DFT results

With the study of a defect (r2SCAN, against HSE06's band edges), we obtain for an interstitial H atom in B3AsP2 (space group Cmc2_1) an E_form (mid-gap Fermi level, growth conditions favoring the defect) of 3.08 eV. Calculations on Ca36SnN12Te17 (space group C2) with r2SCAN yield an E_form of -1.50 eV per atom. With HSE06, we obtain for Li12Nb2Sb2O15(O2) (space group Cm) a volume of 9.4 Å^3/atom. Measurements on Bi2Se3 (R-3m) find a bulk modulus of 32.9 GPa (powder, equation-of-state fit). With r2SCAN+rVV10, we obtain for rhombohedral Bi2Se3 a compression modulus of 34 GPa. Calculations on SrFeO4 (space group P21/c) with HSE06 yield a computed direct gap Eg^dir of 3.12 eV. Calculations on the platinum scandium oxide PtScO2 (space group R-3m) with r2SCAN yield a volume of 12.9 Å^3/atom. With HSE06, we obtain for kyawthuite (BiSbO4) (space group C2/c) a computed bandgap energy of 4.29 eV. Calculations on the (110) surface of Sc3Hf3Ru8Bi2 (space group Pm-3m) with RPBE yield an adsorption energy of intact N2 (RPBE) of -1.28 eV. Calculations on ScCoGa5 (space group P4/mmm) with r2SCAN yield a ρ_calc of 6.81 g/cm3, a cohesion energy of 3.71 eV per atom and an electronic density of states at the Fermi level N(EF) of 0.288 per eV per atom. Calculations on a neutral O vacancy in lithium beryllium oxide Li2BeO2 (space group I-42d) (oxygen-rich environment) with PBE0 yield a formation energy of 7.15 eV. Calculations on the strontium europium oxide Sr21Eu2O24 (space group P2/m) with r2SCAN yield a ρ_calc of 5.16 g/cm3, a decomposition energy (negative if stable) of 17 meV per atom and a cohesion energy of 5.32 eV per atom. Calculations on La8Ni3CoO16 (space group C2/m) with r2SCAN yield a ρ_calc of 6.98 g/cm3, a decomposition energy (negative if stable) of 6 meV per atom and a cohesion energy of 6.38 eV per atom. Calculations on KSrIrTaO6 (space group F-43m) with r2SCAN yield a computed bandgap energy of 0.00 eV. With r2SCAN+U, we obtain for Bi23Cu8CmO48 (space group C2) a volume of 15.0 Å^3/atom. With r2SCAN, we obtain for the iridium gallium germanide Ir2Ga2Ge (space group Pbcn) a magnetic moment per atom of 0.00 μ_B/atom. When VO(AsO4) (P21/c) is measured, the volume is 11.92 Å³/atom (298 K, diffraction). Calculations on VO(AsO4) (space group Cc) with r2SCAN yield a volume of 12.5 Å^3/atom. With r2SCAN, we obtain for Pt2Bi3 intermetallic (space group R-3c) a volume of 26.0 Å^3/atom. Calculations on a (010)-oriented surface of CuSe2O6 (space group Cc) with r2SCAN+U+rVV10 yield an ionisation energy of 7.97 eV. With band alignment (HSE06, as a correction to r2SCAN+rVV10), we obtain for the (100) surface of HfGe2O6 (space group C2/c) (remark: about 0.7 eV less on a face of like energy) a HSE06 hole injection barrier from GaAs at the lowest-energy surface of 3.90 eV. With r2SCAN, we obtain for the potassium strontium manganese oxide KSr5Mn6O18 (space group Cmcm) an E_form of -2.46 eV per atom. With r2SCAN, we obtain for Sc5CoGa2 intermetallic (space group Pbam) an E_form of -0.45 eV per atom. Calculations on the scandium tantalum mercury carbide Sc2Ta3Hg2C4 (space group R-3m) with r2SCAN yield an E_form of -0.68 eV per atom. Calculations on GaZrS3Br (space group R-3) with HSE06 yield a computed direct gap Eg^dir of 1.63 eV. Calculations on Li on Zn's site in Rb12Zn17GeS24 (space group C2) with r2SCAN, against HSE06's band edges yield a depth of the deepest CTL from the closest band edge of 1.11 eV and an acceptor ionization energy ΔEA from the valence band edge of 1.11 eV.